Simulation summary

Q: What does PBE+D3(BJ) give for W3VS7Se in P3m1 (+1% biaxial strain in the (0001) plane)?
A: The (0001) out-of-plane strain is -0.307 %.

Q: What does PBE give for MgGeZn2O4 in Cm (remark: doubtful)?
A: The harmonic mean of the directional hole effective masses is 2.622 m_e.

Task: estimate the PBE+D3(BJ) result for B5N6Sc in P-6m2.
Answer: volume 10.2 Å³ per atom

Q: What does LDA give for Ag2Cu2FP in P4mm (under 15 GPa)?
A: The lattice parameter along the a axis is 3.626 Å, the cell length c is 5.589 Å, the ρ is 8.877 g/cm3, the average nearest-neighbor distance is 2.260 Å, the minimum distance from F to its nearest neighbors is 2.229 Å and the first-shell F bond distance (max.) is 2.323 Å.

Task: estimate the r2SCAN result for CPb4Si3 in P3m1.
Answer: DOS within ~0.2 eV of EF 0.235 states/eV per atom

Task: estimate the LDA result for MoS3SeW in P3m1 (-1.5% biaxial strain parallel to (0001)).
Answer: computed band gap Eg 0.70 eV

Task: estimate the LDA result for L10-ordered GaMn.
Answer: lowest ω_opt(Γ) (< 0 if imaginary) 197.6 cm^-1

Task: estimate the PBE result for Hf2VCN2 in Immm (-2.4% biaxial strain in the (001) plane) (remark: doubtful).
Answer: volume 10.8 Å³ per atom

Task: estimate the PBEsol result for ordered Ga0.5Al1.5O3 in R3.
Answer: static dielectric constant κ 11.3

Task: estimate the PBEsol+D3 result for CdS (cadmium sulfide) in P6_3/mmc (+1% biaxial strain parallel to (11-20)).
Answer: strain energy 1.546 meV atom⁻¹ and ⟨σ∥⟩ (tension positive) 1.265 GPa

Q: What does PBEsol give for L10 TiGa in P4/mmm (+0.8% biaxial strain in the (001) plane)?
A: The DOS within ~0.2 eV of EF is 0.697 states/eV per atom, the average Fermi velocity is 4.236 10⁵ m/s, the strain energy is 1.299 meV atom⁻¹ and the ⟨σ∥⟩ (tension positive) is 1.670 GPa.

Task: estimate the PBEsol result for MgLa2Ge2 in P4/mbm (-3% uniaxial strain along [110]).
Answer: lattice parameter along the a axis 7.406 Å, cell length c 4.511 Å, ρ 6.007 g/cm3, average nearest-neighbor distance 2.831 Å, minimum distance from La to its nearest neighbors 3.067 Å and first-shell La bond distance (max.) 3.880 Å
When unstrained MgLa2Ge2 (P4/mbm) is measured, a = 7.591, c = 4.486 Å (powder X-ray diffraction).

Q: What does PBE give for La4Fe5As8 in Amm2?
A: The lattice parameter along the a axis is 5.762 Å, the b is 5.762 Å and the cell length c is 19.93 Å.

Task: estimate the PBEsol result for RhPtAl2 in P4/mmm.
Answer: DOS within ~0.2 eV of EF 0.403 states/eV per atom, average Fermi velocity 6.117 10⁵ m/s, direction-averaged ωp 6.411 eV, free-carrier plasma energy in the ab plane 7.209 eV, unscreened plasma frequency along c 4.402 eV and directionally averaged resistivity–mean free path product 9.651 10⁻¹⁶ Ω m²

Q: What does LDA give for CsTlBrF2 in Imm2 (+2% uniaxial strain along [001])?
A: The strain energy is 0.543 meV atom⁻¹ and the uniaxial stress σ (positive in tension) is 0.369 GPa.

Q: What does r²SCAN+SOC give for ordered ZnS0.75Se0.25 in P3m1?
A: The formation enthalpy is -0.95 eV/atom.